KNaMgTe₂ in I4̄m2, no. 119 by r²SCAN → atomic volume 34.0 Å3/atom
BaCu₄As₂ in Cmmm, no. 65, under biaxial strain of -1.2% in the (100) plane by HSE12s+SOC → atomic volume 18.7 Å3/atom [experiment: unstrained BaCu4As2 (R-3m): volume = 18.09 Å³/atom (diffraction)]